First-principles data

Zr4CN3 (Pm-3m, no. 221) / PBEsol / atomic volume 12 Å³ per atom
B2NAs (P-4m2, no. 115), (100)-plane biaxial strain: +1% / PBE / atomic volume 10 Å³ per atom
Co2IrAl3 (P-3m1) / LDA / atomic volume 12 Å³ per atom
CsCl-type InPd / optB86b-vdW / atomic volume 18 Å³ per atom
LiC (Immm, no. 71), at 2 GPa / PET-OMat-S+D3(BJ) (machine-learned potential) / atomic volume 11 Å³ per atom; vs measured: LiC (Immm) at ambient pressure: volume 11.99 Å³/atom (diffraction)
ordered Sn0.25Si0.75 (P-4m2, no. 115) / PBE / atomic volume 24 Å³ per atom
fcc Ir (Fm-3m), at 12 GPa / MEAM (force field) / atomic volume 14 Å³ per atom; vs measured: Ir (Fm-3m) at ambient pressure: volume 14.15 Å³/atom (diffraction)
WRuSi (F-43m, no. 216) / LDA / atomic volume 16 Å³ per atom